Simulation summary

- ordered Zn<sub>0.75</sub>Cd<sub>0.25</sub>F<sub>2</sub> in #221: PET-MAD-S 1.6 (machine-learned potential) lowest zone-center optical phonon frequency (negative if imaginary) -204.3 cm⁻¹
- ordered GaP<sub>0.25</sub>As<sub>0.25</sub>Sb<sub>0.5</sub> in #1, P1 ordered phase, 54% dissimilar pairs: SevenNet-l3i5 (machine-learned potential) configurational energy relative to the ordered Cm structure containing 46% unlike pairs -10.89 meV per atom
- ZrSiC<sub>2</sub> in #6: PET-OMat-S (machine-learned potential) formation energy per atom -0.3 eV atom⁻¹
- ordered Ta<sub>0.8</sub>Nb<sub>0.2</sub>C in #139, under 4 GPa: PBE cell volume per atom 11 A^3/atom
- ordered Sc<sub>0.8</sub>In<sub>0.2</sub>N in #139, +3% strain applied along the [110] axis: PBEsol average Poisson strain -0.660 %
- SnGeSeTe in R3m, +3% biaxial strain in the (0001) plane, other dimensions held: PBEsol nearest-neighbor distance averaged over all atoms 2.884 Å, shortest center-to-vertex distance in the Ge coordination polyhedron 2.889 Å, largest Ge–ligand distance in the first coordination shell 3.071 Å
- sperrylite (PtAs<sub>2</sub>): r²SCAN cell volume per atom 18 A^3/atom [experimental value: volume = 17.70 Å³/atom (diffraction)]
- tin vanadium selenide (Sn<sub>2</sub>VSe<sub>6</sub>), ultrathin sheet, under an in-plane biaxial strain of +3%: LDA electron work function 5.9 eV
- ordered GeS<sub>0.5</sub>Se<sub>0.5</sub> in #26: TASK calculated band gap 1.4 eV [experimental value: GeS0.5Se0.5 (alloy, Pnma): band gap = 1.28 eV (optical absorption)]
- cobalt gallium germanide (Co<sub>4</sub>GaGe<sub>3</sub>) in #146, -1% isotropic strain within the (11-20) plane: LDA density of states within about 0.2 eV of the Fermi energy 0.891 states/eV per atom, DOS spin polarization near E<sub>F</sub> -16.49 %, largest single-site spin moment (m<sub>max</sub>) 0.123 μB
- palladium nickel silicide (PdNiSi<sub>2</sub>) in #11: PW91 cell volume per atom 14 A^3/atom
- molybdenum selenide (MoSe<sub>2</sub>), ultrathin sheet, uniaxial Δa/a<sub>0</sub> = +1%, with a the shortest lattice vector: PBE calculated band gap 1.4 eV
- TiNbC2 in P4/mmm: r²SCAN Debye temperature derived from elastic moduli 873.6 K
- CaCo2SnO6 in R32, at 3 GPa: PBEsol cell volume per atom 10 A^3/atom
- CoTiF6 in Fm-3m, -1.5% biaxial strain in the (001) plane: r²SCAN (remark: not the ground state) magnetic moment 0.4 μB per atom
- Li<sub>2</sub>GeMoO<sub>6</sub> in #148, under 8 GPa: optB88-vdW reciprocal of the direction-averaged inverse hole effective mass 1.867 m0
- ordered Al<sub>0.75</sub>Ga<sub>0.25</sub>H<sub>3</sub> in #166: r²SCAN cell volume per atom 12 A^3/atom
- ordered PbHf<sub>0.5</sub>Zr<sub>0.5</sub>O<sub>3</sub> in #225, constrained to the Pb<sub>2</sub>HfTiO<sub>6</sub> lattice: r²SCAN average electron effective mass 0.27 m0
- PtSe2, sheet: PBEsol length of lattice vector a 3.700 Å, nearest-neighbor distance averaged over all atoms 2.499 Å, thickness between the outermost atoms 2.593 Å
- TaInS2 in P-6m2, +1.5% uniaxial strain along [1-100]: AM05 density of states within about 0.2 eV of the Fermi energy 0.315 states/eV per atom, mean carrier speed at the Fermi energy 5.099 10⁵ m/s
- B<sub>5</sub>AlN<sub>6</sub> in #146, -1% strain applied along the [0001] axis: GFN1-xTB (tight binding) strain energy per atom 1.401 meV per atom, longitudinal stress in uniaxial tension (+) or compression (−) -6.697 GPa
- Fe<sub>2</sub>Co<sub>3</sub>PtNi<sub>2</sub> intermetallic in #47: r²SCAN magnetic moment 1.6 μB per atom
- Cu<sub>12</sub>AlZnBi<sub>2</sub> intermetallic in #187, -2.4% strain applied along the [11-20] axis: PBEsol density of states within about 0.4 eV of the Fermi energy 0.315 states/eV per atom, strain energy per atom 1.723 meV per atom, longitudinal stress in uniaxial tension (+) or compression (−) -1.843 GPa
- In<sub>2</sub>AlP<sub>2</sub>As in #156: r²SCAN cell volume per atom 25 A^3/atom
- ordered W<sub>0.5</sub>Mo<sub>0.5</sub>B<sub>2</sub> in #164, P-3m1 ordered phase, 0% dissimilar pairs: MACE-MPA-0 (machine-learned potential) cell volume per atom 9 A^3/atom
- indium selenide (InSe), ultrathin sheet: PBEsol+D3(BJ) reciprocal of the direction-averaged inverse hole effective mass 6.733 m0
- lead niobium tin oxide (Pb<sub>2</sub>NbSnO<sub>6</sub>) in #99: PBEsol cell volume per atom 14 A^3/atom
- Ga3Al2P5 in R3m, on the lattice of Ga3Al2As5: PBEsol calculated minimum direct band gap 1.182 eV
- S3O4 in Pmmm: PBE+D3(BJ) cell volume per atom 16 A^3/atom
- lithium tin nitride (Li<sub>2</sub>SnN<sub>2</sub>) in #164: PBE ρ 5.181 g/cc, nearest-neighbor distance averaged over all atoms 2.112 Å, length of lattice vector a 3.290 Å, unit-cell edge length c 5.490 Å, ⟨d⟩ from the Sn site to its 6 NNs 2.273 Å
- ordered Mg<sub>2</sub>Ge<sub>0.5</sub>Si<sub>0.5</sub>O<sub>4</sub> in #216: MACE-MPA-0 (machine-learned potential) bulk modulus B<sub>0</sub> 158 GPa
- HfZr3S8 in Cmmm: MACE-MPA-0 (machine-learned potential) (remark: doubtful: it relaxed to a cell whose proportions differ from the given one's by over 8%; without LO-TO splitting) highest Γ-point phonon frequency 291 cm⁻¹